Computed values

Formula  Space group  Case  Functional  Volume per atom [Å³ per atom]  lab value
tricalcium phosphate (Ca3(PO4)2)  R-3  -  DFT-r2SCAN  11.4  Ca3(PO4)2 (R-3m): volume 11.42 Å³/atom (diffraction)
GaIn2Na  P4/mmm  -  r2SCAN+rVV10  22.5  -
Ga2ZnSiAs4  I-42m  -  DFT-r2SCAN  22.1  -
SnTiO4  Cmmm  treated as non-magnetic  DFT-r2SCAN  11.2  -
La4GeTe3  Cmmm  -  r2SCAN+rVV10  33.2  -
Pd5Te  C2/m  -  r2SCAN+rVV10  15.7  -
Ti3Sr2O8  C2/m  -  r2SCAN+U  13.4  -
PdSn  Pnma  -  DFT-r2SCAN  19.5  volume 18.74 Å³/atom (diffraction)
BeLi2I4  Pnma  -  r2SCAN+rVV10  29.4  -
Ga4CdAs4S  Cm  -  r2SCAN+rVV10  22.9  -
Zn7Sr2  Cmcm  -  DFT-r2SCAN  19.6  -
Mo2SnO8  P2/c  -  DFT-HSE06  12.3  -
BaSn2  P-3m1  -  rev-vdW-DF2  35.3  volume 34.65 Å³/atom (293 K, diffraction)
Sc2Ba2O5  Pbam  -  DFT-HSE06  15.6  -
V3Mo2Ru  Cmmm  -  DFT-r2SCAN  14.0  -
Ge2Sb2Se5  P-3m1  -  r2SCAN+D4  25.0  -
Hf3Sc5N8  R-3m  -  DFT-r2SCAN  11.4  -
ZnSr3Na3  Imm2  -  DFT-r2SCAN  40.8  -
NaIn2As2  C2/m  -  r2SCAN+rVV10  25.4  -
karrooite (magnesium dititanate)  -  -  HSE06+D3  11.0  volume 11.37 Å³/atom (diffraction)
CaRbAs  P6_3/mmc  -  r2SCAN+rVV10  28.3  -
cubic antiperovskite Sr3SbN  -  -  r2SCAN+rVV10  27.5  -
Bi3Te2Se2  C2/m  -  r2SCAN+rVV10  32.9  -
lithium monophosphide (LiP)  P2_1/c  -  DFT-r2SCAN  15.7  volume 15.58 Å³/atom (diffraction)